DFT results

According to DFT-r2SCAN, ordered Mg0.2Zn0.8S(100) surface [Imm2] (thickness t = 5.7 Å) has an electron affinity of 3.19 eV.
According to PBE+D3(BJ), ordered In0.2Ga0.8As0.8Sb0.2(11-20) surface [R3m] (thickness t = 6.2 Å) (remark: doubtful: it includes the strain energy of another functional's geometry) has a surface energy of 0.73 J/m².
At the PET-OMat-S (machine-learned potential) level, LiIr3(100) surface [Imm2] (thickness t = 4.0 Å) shows a surface energy of 2.47 J/m².
According to DFT-PBE, TiNiSi2(100) surface [Pmn2_1] (thickness t = 3.8 Å) (remark: doubtful: it includes the strain energy of another functional's geometry) has a surface energy of 1.42 J/m².
According to DFT-r2SCAN, Ta3Mo2C5 [Immm] has a volume of 10.8 Å³ per atom.
At the DFT-PBE level, Pb3Sn2S5 [C2/m] shows a volume of 26.3 Å³ per atom.
At the MACE-MPA-0 (machine-learned potential) level, Ag5CuSn2 [P2_1/m] shows a shear modulus (Hill average) of 17.37 GPa, a Young's modulus (Hill average) of 48.04 GPa and a Poisson's ratio (Hill average) of 0.383.
At the HSE06@PBE level, an atomically thin sheet of Hg3AsSe4I [P6_3mc] (layer number N = 1) shows a computed band gap of 2.64 eV. Measurements on bulk Hg3AsSe4I (P63mc) find a band gap of 2.13 eV (optical absorption).
According to DFT-PBE, zinc-blende AlSb(110) surface (thickness t = 4.4 Å) has an electron affinity of 3.70 eV. As measured, it has an electron affinity of 3.6 eV ((110) face, photoelectric threshold minus the band gap).
According to DFT-PBEsol, a neutral Al vacancy (site 3 of 3) in Al5InN6 [P2/m] (24-atom cell) (remark: doubtful) has a computed widest gap near the Fermi level of 3.160 eV and a computed gap between filled and empty levels of 0.000 eV.
At the DFT-PBEsol level, Hf2ZrNi3Al3 [Amm2] shows a density of 8.488 g/cm³, a mean distance to the nearest neighbour of 2.542 Å, a lattice constant a of 3.428 Å, a lattice constant b of 11.84 Å, a lattice constant c of 6.799 Å and a mean distance from Zr to its 11 nearest neighbours of 2.844 Å.
At the DFT-PBEsol level, a neutral molybdenum vacancy in W2MoCrN4 [P-3m1] (32-site supercell) (remark: doubtful) shows a mean outward shift of the defect site's first shell of neighbours of 0.005 Å and a largest shift of a host atom of 0.090 Å.
At the DFT-r2SCAN level, NiAs-type PtSn(10-10) surface [P6_3/mmc] (thickness t = 7.1 Å) shows a density of states within about 0.2 eV of the Fermi level of 0.458 states/eV per atom.
At the DFT-r2SCAN level, neutral interstitial boron in hexagonal TaB2 (supercell size: 24 atoms, chemical potential limit: B-rich) (remark: doubtful) shows a defect formation energy of 6.39 eV.
At the DFT (LDA) level, an atomically thin sheet of CuSnO2 [P4mm] (2L) (remark: doubtful) shows a work function of 5.01 eV.
At the PBEsol+D3(BJ) level, iodine on the selenium site (site 3 of 3) in ordered SnS1.25Se0.75 [Pm] (1 out of 6) shows a computed widest gap near the Fermi level of 0.543 eV and a computed gap between filled and empty levels of 0.000 eV. Measurements on undoped SnS1.25Se0.75 (alloy, P-3m1) find an optical gap of 1.71 eV (300 K, piezoreflectance).
According to DFT-PBEsol, SnGe2(10-11) surface [P-3m1] (hydrogen-terminated film, 3.4 Å thick) has a distance between the film's outermost nuclei other than H of 0.843 Å and a shortest distance between two atoms other than H of 2.438 Å.
At the DFT (LDA) level, TiTaCN [R3m] shows a density of states within about 0.2 eV of the Fermi level of 0.329 states/eV per atom and a mean Fermi velocity of 6.756 10⁵ m/s.
According to DFT (LDA), rutile (TiO2) has a computed smallest direct gap of 1.808 eV. As measured, it has a smallest direct gap of 3.2 eV (rutile).
At the PBE+D3(BJ) level, ZnPbNP(11-20) surface [P3m1] (thickness t = 5.7 Å) (remark: doubtful: it includes the strain energy of another functional's geometry) shows a surface energy of 0.95 J/m².
According to DFT-r2SCAN, Ba2ZrPbO6 [P4/mmm] has a volume of 15.3 Å³ per atom.
At the DFT-PBE level, WGeSi(100) surface [I4mm] (thickness t = 6.6 Å) shows a mean distance to the nearest neighbour of 2.594 Å, a distance between the film's outermost nuclei of 5.218 Å and a shortest distance between two atoms of 2.539 Å.
According to PBE+D3(BJ), NbWMo2S8 [Pmm2] has an energy of formation of -1.03 eV per atom.
According to rev-vdW-DF2, ordered W0.25Mo0.75S2 [Pmm2] has a density of 5.635 g/cm³, a mean distance to the nearest neighbour of 2.410 Å, a lattice constant a of 3.168 Å, a lattice constant b of 12.34 Å, a lattice constant c of 5.488 Å and a mean distance from S to its 3 nearest neighbours of 2.411 Å.